Task: estimate the LDA result for monoclinic Sn2Ge2SeTe3 in Pm (remark: doubtful: the gap is so narrow that the bands may be crossed or inverted).
Answer: calculated E_g 0.14 eV

Q: What does GW (G₀W₀@LDA) give for SnSiO4 in Cmmm (+1% uniaxial strain along [100], other dimensions held)?
A: The calculated E_g is 3.67 eV.

Q: What does r²SCAN give for trigonal PbGe7 in P3m1?
A: The calculated E_g is 0.00 eV.

Q: What does r²SCAN give for orthorhombic GeSc2Se2Te2 in Imm2 (under uniaxial strain of -3.6% in the [001] direction, other dimensions fixed)?
A: The calculated E_g is 0.64 eV.

Q: What does GGA-PBE give for tetragonal HfNbO4 in P-4m2 (uniaxial strain ε = +2% along [001])?
A: The calculated E_g is 0.00 eV.

Q: What does HSE06@PBE give for tetragonal GeSe2 in I-42d?
A: The calculated E_g is 2.43 eV.
In the lab, GeSe2 (amorphous) shows an optical gap of 2.18 eV (298 K, Tauc gap).

Q: What does PBE+D3(BJ) give for trigonal Mo2SSe3 in P3m1?
A: The calculated E_g is 0.65 eV.

Task: estimate the r²SCAN+D3(BJ) result for orthorhombic SiSe2 in Ibam (biaxial ε_∥ = -0.75%, (001) plane).
Answer: calculated E_g 2.00 eV
In experiments on unstrained SiSe2 (phase not stated), the band gap is 2.4 eV.

Q: What does GW (G₀W₀@PBE) give for marcasite-type RuP2?
A: The calculated E_g is 0.92 eV.
Experiment gives it a band gap of 1.0 eV (powder, 300 K, handbook value).

Q: What does GGA-PBE give for cubic ZrO2 (P = 6 GPa)?
A: The calculated E_g is 3.40 eV.
Experimentally, ZrO2 (cubic fluorite, Fm-3m) at ambient pressure has a band gap of 5.8 eV (indirect).

Q: What does HSE06+D3(BJ) give for B8 BeTe?
A: The calculated E_g is 0.00 eV.
As measured, BeTe (zincblende, F-43m) has a band gap of 2.7 eV.

Q: What does GGA-PBEsol give for tetragonal HfWCoSi2 in I-4m2?
A: The calculated E_g is 0.00 eV.

Q: What does GGA-PBEsol give for cubic HfSiO4 in F-43m (P = 1.5 GPa)?
A: The calculated E_g is 4.94 eV.
Experimentally, HfSiO4 (amorphous) at ambient pressure has a band gap of 6.0 eV.

Task: estimate the rSCAN result for Ti3NiSi4 in Pm.
Answer: calculated E_g 0.00 eV

Q: What does AM05 give for orthorhombic Hf2Ti7 in Amm2 (uniaxial strain ε = +1% along [100])?
A: The calculated E_g is 0.00 eV.

Task: estimate the revPBE result for NiAs-type MnSb in P63/mmc (remark: not the ground state).
Answer: calculated E_g 0.00 eV

Task: estimate the HSE06@PBE result for tetragonal K2TaNbO6 in P4/mmm.
Answer: calculated E_g 3.66 eV
In experiments on KTa0.5Nb0.5O3 (alloy), the band gap is 3.6 eV.

Q: What does GW (G₀W₀@LDA) give for monoclinic HfPtS4 in P2/m (biaxial ε_∥ = -1.2%, (100) plane) (remark: doubtful: the step to a band edge, which was taken from another method's bands, may not hold here)?
A: The calculated E_g is 1.41 eV.

Task: estimate the GGA-PBE result for arsenopyrite FeAsS (+4.5% shear, axes [100] and [010]).
Answer: calculated E_g 0.75 eV
As measured, unstrained FeAsS (P21/c) has a band gap of 0.78 eV.

Q: What does HSE06@PBE give for monoclinic ZrSSe in P21/m?
A: The calculated E_g is 1.17 eV.
In the lab, ZrSSe (alloy, P-3m1) shows a band gap of 1.32 eV (optical absorption).

Q: What does GGA-PBE give for orthorhombic Hf3SnO8 in Amm2 (biaxial ε_∥ = +3.6%, (001) plane)?
A: The calculated E_g is 2.34 eV.

Task: estimate the LDA result for tetragonal CdPbBi2 in P-4m2 (using the CdGeBi2 cell parameters).
Answer: calculated E_g 0.00 eV

Task: estimate the GGA-PBEsol result for rhombohedral Cd2SeTe in R-3m (+3% shear, axes [1-100] and [0001]).
Answer: calculated E_g 0.00 eV

Task: estimate the PBE+D3(BJ) result for monoclinic ZrI4 in C2/c (-2.25% (001) biaxial strain, out-of-plane dimension fixed).
Answer: calculated E_g 1.47 eV